First-principles data

Ba$_4$SeTe$_3$ (space group Pmmm) (under 4.5 GPa pressure) was studied in PET-MAD-S 1.6 (machine-learned potential), where its average volume per atom equals 37.4 A^3/atom. MgKRbH$_4$ (space group I4mm) (under 20 GPa pressure) was studied in HSE06, where its calculated direct gap E$_g$,dir equals 4.922 eV. Zr$_3$SeS$_5$ (space group R3) ((0001)-plane biaxial strain: -0.5%) was studied in HSE06+D3, where its average volume per atom equals 23.5 A^3/atom. Within PBEsol, PtScLiSi (space group F$\bar{4}$3m) is found to have a static ε$_r$ of 23.6. Cu2GeSe3 (space group P31m) was studied in HSE06 (remark: doubtful: it includes the strain energy of another functional's geometry), where its relative energy E$_{rel}$ (reference: Imm2 structure) equals 105.9 meV atom⁻¹. Within PBEsol, In$_2$SrBa$_2$AsP$_3$ (space group Cm) is found to have an average volume per atom of 27.6 A^3/atom. Within PET-MAD-S 1.6 (machine-learned potential), InGa2B2As5 (space group Imm2) is found to have a compression modulus of 82 GPa. LaY2Cd (space group P4/mmm) was studied in rev-vdW-DF2, where its formation enthalpy equals -0.18 eV/atom. Within HSE06, RbCsH$_2$ (space group R3m) is found to have a Debye characteristic temperature from elastic data of 159.8 K. Within HSE06, InPd$_2$Zn (space group Fm$\bar{3}$m) is found to have a density of states within about 0.2 eV of the Fermi energy of 0.296 states/eV per atom and an average Fermi velocity of 12.13 10⁵ m/s. Zr4NiCu3 (space group P4/mmm) was studied in PET-OMat-S (machine-learned potential), where its formation enthalpy equals -0.18 eV/atom. wurtzite InP (space group P63mc) (-2.4% uniaxial strain along [11-20], other dimensions held) was studied in MACE-MPA-0 (machine-learned potential), where its lowest zone-center optical phonon frequency (negative if imaginary) equals 57.35 cm^-1. Within r2SCAN+rVV10, Mo2O2I7Br (space group P1) is found to have an average volume per atom of 29.9 A^3/atom. Within r2SCAN, Zr$_2$Nb$_3$Sc (space group P$\bar{6}$2m) (lattice fixed to that of ScHf$_3$Zr$_2$) (remark: without LO-TO splitting) is found to have a highest-frequency Γ mode without LO–TO splitting of 211 cm^-1. In the lab, In2ZnTe4 (I-4) shows a band gap of 1.4 eV (indirect, photoconductivity). In$_2$ZnTe$_4$ (space group R3m) was studied in r2SCAN+D4, where its calculated E$_{gap}$ equals 0.30 eV. Within B1WC, Al$_2$GaAs$_3$ (space group I$\bar{4}$m2) (under 1 GPa pressure) is found to have a calculated E$_{gap}$ of 2.08 eV. CoMn$_2$V$_3$ (space group P4/mmm) was studied in PBEsol+SOC, where its density of states within about 0.4 eV of the Fermi energy equals 0.829 states/eV per atom, its highest spin moment of any atom equals 1.069 μ_B and its largest orbital moment magnitude on any atom equals 0.037 μ_B. Within r2SCAN, Pb2HfTiO6 (space group Cm) is found to have a direction-averaged optical dielectric constant of 5.983 and a polarization-averaged long-wavelength refractive index of 2.446. AlAcSrO$_4$ (space group I4mm) was studied in r2SCAN+D4, where its direction-averaged optical dielectric constant equals 3.874, its polarization-averaged long-wavelength refractive index equals 1.968 and its optical birefringence (extraordinary minus ordinary) equals 0.000. Pt$_8$Ta (space group I4/mmm) (-1.6% uniaxial strain parallel to [100]) was studied in EAM (force field) (remark: without LO-TO splitting), where its highest-frequency Γ mode without LO–TO splitting equals 150 cm^-1. Within PBE0, SrAgPO4 (space group I-4) is found to have a calculated E$_{gap}$ of 4.69 eV. K$_2$Rb$_3$CsAs$_2$ (space group P3m1) (+2% uniaxial strain parallel to [0001]) was studied in r2SCAN (remark: without LO-TO splitting), where its highest-frequency Γ mode without LO–TO splitting equals 129 cm^-1. In experiments on NbFeF6 (R-3), the volume is 14.85 Å³/atom (diffraction). NbFeF$_6$ (space group Fm$\bar{3}$m) was studied in PET-OMat-S (machine-learned potential), where its average volume per atom equals 17.1 A^3/atom. Within r2SCAN, Al$_2$GaIn$_3$N$_6$ (space group P3m1) is found to have a m$_e$* of 0.14 m0. SiGeTe$_2$I$_2$ (space group P$\bar{1}$) was studied in r2SCAN+D3(BJ), where its directional harmonic mean hole mass ⟨1/m$_h$*⟩⁻¹ equals 0.361 m0, its highest zone-center phonon frequency of the computed cell equals 408.5 cm^-1 and its alloy formation enthalpy from the C2/m parent compounds SiTeI and GeTeI equals -0.379 meV atom⁻¹. InCoSi (space group P2$_1$/m) was studied in LDA, where its density of states within about 0.2 eV of the Fermi energy equals 0.538 states/eV per atom. Within r2SCAN, Ba$_2$OTe (space group P4/nmm) is found to have a compression modulus of 38 GPa. Sn$_3$Te$_2$I$_2$ (space group C2/m) was studied in r2SCAN+rVV10, where its m$_e$* equals 0.23 m0. Al$_5$RuTi (space group P4/mmm) was studied in HSE06 (remark: without LO-TO splitting), where its highest-frequency Γ mode without LO–TO splitting equals 381 cm^-1. Within HISS, Pd$_3$Hg$_2$ (space group C2/m) (lattice fixed to that of Hg$_2$Ag$_3$) is found to have a density of states within about 0.2 eV of the Fermi energy of 0.309 states/eV per atom. Zr3SSeTe4 (space group P3m1) was studied in rVV10, where its density of states within about 0.2 eV of the Fermi energy equals 0.243 states/eV per atom, its Voigt–Reuss–Hill shear modulus equals 18.81 GPa, its aggregate Young's modulus Y (VRH) equals 46.93 GPa, its C$_{11}$ equals 79.58 GPa, its C$_{12}$ equals 19.25 GPa and its C$_{13}$ equals 13.57 GPa. GaAl$_3$YSr (space group R3m) was studied in HSE06, where its average volume per atom equals 21.5 A^3/atom.